First-principles data

TiSiO4 (space group I-4) by DFT-LDA (remark: doubtful) -> average electron effective mass 3.65 m0
VTi2HfO8 (space group Pmmm) by GGA-PBEsol -> theoretical E_gap 0.00 eV
TaPb2FeO6 (space group Fm-3m) by GGA-PBE (remark: not the ground state) -> lowest zone-center optical phonon frequency (negative if imaginary) -128.1 1/cm
Cu2RhTa (space group P4/mmm) by BLYP (remark: doubtful: it includes the strain energy of another functional's geometry) -> E_f 0.04 eV/atom
α-Zr, biaxially strained by -3% in the (10-10) plane by GGA-PBE (remark: without LO-TO splitting) -> ω_max(Γ) 169 1/cm
ZrHfS4 (space group P2/m), biaxially strained by +1% in the (100) plane by SevenNet-0+D3(BJ) (machine-learned potential) -> E_strained − E_unstrained 2.094 meV/atom, avg. in-plane stress (+ = tension) 1.539 GPa
t-ZrO2, biaxially strained by +1.5% in the (110) plane by GGA-PBE (remark: without LO-TO splitting) -> ω_max(Γ) 609 1/cm; vs lab value: unstrained ZrO2 (tetragonal, P42/nmc): highest zone-centre phonon = 648 cm⁻¹ (powder, Raman spectroscopy)
MoWO4 (space group P-6m2), biaxially strained by -1% in the (0001) plane by MS2 -> average electron effective mass 0.62 m0
LuGdO3 (space group P3m1) by MACE-MPA-0 (machine-learned potential) -> average volume per atom 13.5 Å³ per atom
NbScPSe2 (space group R3m) by r2SCAN+rVV10 -> DOS near E_F (about ±0.2 eV) 0.406 states/eV per atom
cubic SnCa2 (space group Fm-3m) by GGA-PBEsol -> calculated density 3.167 g/cc, ⟨d_NN⟩ 3.235 angstrom, cell length a 7.472 angstrom, mean bond length between the Ca site and its 4 nearest neighbours 3.235 angstrom; vs lab value: SnCa2 (Pnma): density = 3.47 g/cm³ (single crystal, 273 K)
Zn2SSe (space group Cm) by GGA-PBEsol -> average electron effective mass 0.13 m0